{"compound": "GeBi2Te4", "system": "atomically thin sheet, +4% biaxial strain in its plane", "method": "PET-OMat-S (machine-learned potential)", "remark": "without LO-TO splitting", "ω_max(Γ) [1/cm]": 128}
{"compound": "CdPbSeTe", "space_group": "#156", "method": "PET-OMAD-S (machine-learned potential)", "E_f [eV atom⁻¹]": -0.32}
{"compound": "Ti2Ni2Cu2Al9", "space_group": "#156", "system": "+1.12% shear strain between [0001] and [11-20]", "method": "r2SCAN", "N(E) within ~0.4 eV of EF [states/eV per atom]": 0.446, "ΔE vs. the undeformed cell [meV/atom]": 0.412, "shear stress component [GPa]": 0.762}
{"compound": "K2AgGaH6", "space_group": "Fm-3m", "system": "at 3 GPa", "method": "rSCAN", "N(E) within ~0.2 eV of EF [states/eV per atom]": 0.085}
{"compound": "Fe6Co5Ni", "space_group": "#47", "system": "+4.5% shear strain between [010] and [100]", "method": "PBEsol", "N(E) within ~0.4 eV of EF [states/eV per atom]": 0.902, "spin polarization around the Fermi energy [%]": -63.29, "highest spin magnetic moment among all atomic sites [Bohr magnetons]": 2.705, "ΔE vs. the undeformed cell [meV/atom]": 10.14, "shear stress component [GPa]": 6.411}
{"compound": "B2NAs", "space_group": "#6", "system": "+4.5% shear strain between [001] and [010]", "method": "PBEsol", "theoretical band gap [eV]": 0.00}
{"compound": "MnCoNi2", "space_group": "#47", "system": "-1.6% biaxial strain in the (001) plane", "method": "r2SCAN", "remark": "not the ground state", "magnetization M [μ_B/atom]": 1.68}
{"compound": "CsRbZrCl6", "space_group": "#216", "system": "-1.6% uniaxial strain along [110]", "method": "PET-OMAD-S (machine-learned potential)", "ΔE vs. the undeformed cell [meV/atom]": 0.399, "σ_uniaxial (tensile > 0) [GPa]": -0.283}
{"compound": "InGaAl4N6", "space_group": "#156", "method": "PBEsol", "length of lattice vector a [Å]": 3.185, "unit-cell edge length c [Å]": 15.57, "volumetric mass density [g/cm^3]": 4.570, "average nearest-neighbor distance [Å]": 1.914}
{"compound": "WS2", "system": "atomically thin sheet, -0.5% uniaxial strain along a shortest lattice vector", "method": "HSE06", "ionization energy [eV]": 6.09}
{"compound": "CsNaCl2", "space_group": "#166", "system": "+3% biaxial strain in the (0001) plane, other dimensions held", "method": "LDA", "theoretical lowest direct bandgap [eV]": 4.360}
{"compound": "HfSnS2Se2", "system": "sheet, +1% uniaxial strain in its plane, at right angles to a shortest lattice vector", "method": "MS2", "remark": "doubtful", "ionization energy [eV]": 6.26}
{"compound": "Rb2CuAsCl6", "space_group": "#164", "method": "PBEsol", "remark": "doubtful", "reciprocal of the direction-averaged inverse hole effective mass [mₑ]": 4.245}
{"compound": "GaTe", "system": "sheet, +1.2% biaxial strain in its plane", "method": "PBEsol", "average nearest-neighbor distance [Å]": 2.552, "geometric thickness (center to center of the outermost atoms) [Å]": 4.928, "shortest center-to-vertex distance in the Ga coordination polyhedron [Å]": 2.428, "distance from gallium to the furthest atom in its first coordination sphere [Å]": 2.677}
{"compound": "TiGe3O8", "space_group": "#12", "method": "LAK", "remark": "doubtful: it includes the strain energy of another functional's geometry", "E_f [eV atom⁻¹]": -2.23}
{"compound": "Ga3ScAl2N6", "space_group": "#157", "system": "-0.5% biaxial strain in the (0001) plane", "method": "SCAN", "me* [mₑ]": 0.25}
{"compound": "ScGe2TaO6", "space_group": "Pmm2", "method": "LDA", "theoretical band gap [eV]": 2.51}
{"compound": "Na4H3F", "space_group": "#123", "method": "BLYP+D3(BJ)", "volume per atom [Å^3/atom]": 12.1}
{"compound": "CaCoSi2O6", "space_group": "C2/c", "measured": "ordered moment 3.3 μB (for Co, neutron powder diffraction)", "method": "r2SCAN", "highest spin magnetic moment among all atomic sites [Bohr magnetons]": 2.730}
{"compound": "CoSi2", "space_group": "#191", "method": "r2SCAN", "magnetization M [μ_B/atom]": 0.49}
{"compound": "K6MnSe4", "space_group": "#186", "system": "spins ferromagnetic", "method": "PBE", "remark": "doubtful: it includes the strain energy of another functional's geometry", "E_f [eV atom⁻¹]": -1.08}
{"compound": "CdZn3S2Se2", "space_group": "#156", "system": "-1.2% biaxial strain in the (0001) plane", "method": "Stillinger-Weber (force field)", "ΔE vs. the undeformed cell [meV/atom]": 2.685, "average in-plane stress (tensile positive) [GPa]": -1.615}
{"compound": "Co3Ni2Si10", "space_group": "#139", "method": "PBE", "N(E) within ~0.4 eV of EF [states/eV per atom]": 0.222}
{"compound": "K2ZnZrO4", "space_group": "#216", "method": "SevenNet-0 (machine-learned potential)", "E_f [eV atom⁻¹]": -1.99}